Calculated properties

In the lab, Cu3S4Ta (P-43m) shows a highest zone-centre phonon of 413 cm⁻¹ (nanostructure, Raman). We ran DFT (PBE) on sulvanite-type Cu3S4Ta in P-43m, cubic (remark: without LO-TO splitting) and found that its top optical phonon is 405 cm-1.
When NbSi3C4 in P3m1 is calculated with GFN1-xTB (tight binding) (remark: without LO-TO splitting), the top optical phonon is 814 cm-1.
When ordered Hg0.5Zn0.5Te in R3m, rhombohedral is calculated with PET-MAD-S 1.6 (machine-learned potential) (remark: without LO-TO splitting), the top optical phonon is 173 cm-1.
When AlB2Cu2 in Cmmm, orthorhombic is calculated with SevenNet-l3i5 (machine-learned potential) (remark: without LO-TO splitting), the top optical phonon is 934 cm-1.
When ordered Mo3Al0.5In0.5 in Pm-3, cubic is calculated with SevenNet-l3i5 (machine-learned potential) (remark: without LO-TO splitting), the top optical phonon is 315 cm-1.
When ordered AlP0.25As0.5Sb0.25 in Pmm2, orthorhombic (on the lattice of Ga4PAs2Sb) is calculated with MACE-MPA-0 (machine-learned potential) (remark: without LO-TO splitting), the top optical phonon is 380 cm-1.
In the lab, SeSr (Fm-3m) shows a zone-centre TO phonon of 141 cm⁻¹. We ran DFT (PBEsol) on rock-salt SeSr in Fm-3m, cubic (remark: without LO-TO splitting) and found that its top optical phonon is 137 cm-1.
We ran PET-MAD-S 1.6 (machine-learned potential) on C5Hf2Mo3 in R-3m, rhombohedral (remark: without LO-TO splitting) and found that its top optical phonon is 638 cm-1.
As measured, unstrained Te (P3221) has a highest zone-centre phonon of 142 cm⁻¹ (Raman). We ran PET-OMat-S+D3(BJ) (machine-learned potential) on trigonal Te in P3_121, trigonal (+3% biaxial strain in the (0001) plane) (remark: without LO-TO splitting) and found that its top optical phonon is 122 cm-1.
We ran DFT (PBEsol) on ordered InGa0.5Al0.5Se3 in R3, rhombohedral (remark: without LO-TO splitting) and found that its top optical phonon is 268 cm-1.
We ran DFT (PBE) on Cu3Au-type Ir3Ta (remark: without LO-TO splitting) and found that its top optical phonon is 170 cm-1.
When Ca3Cd8 in Im-3m, cubic is calculated with MACE-MPA-0 (machine-learned potential) (remark: without LO-TO splitting), the top optical phonon is 156 cm-1.
When As2Mg4S in P4/mmm, tetragonal is calculated with MACE-MPA-0 (machine-learned potential) (remark: without LO-TO splitting), the top optical phonon is 284 cm-1.
When ordered CdS0.6Se0.4 in R3m, rhombohedral (+2% biaxial strain in the (0001) plane, other dimensions held) is calculated with DFT (PBEsol) (remark: without LO-TO splitting), the top optical phonon is 276 cm-1.
When half-Heusler BiPdY in F-43m, cubic is calculated with DFT (PBE) (remark: without LO-TO splitting), the top optical phonon is 152 cm-1.
When GeMgN2 in P3m1, trigonal is calculated with DFT (PBEsol) (remark: without LO-TO splitting), the top optical phonon is 817 cm-1.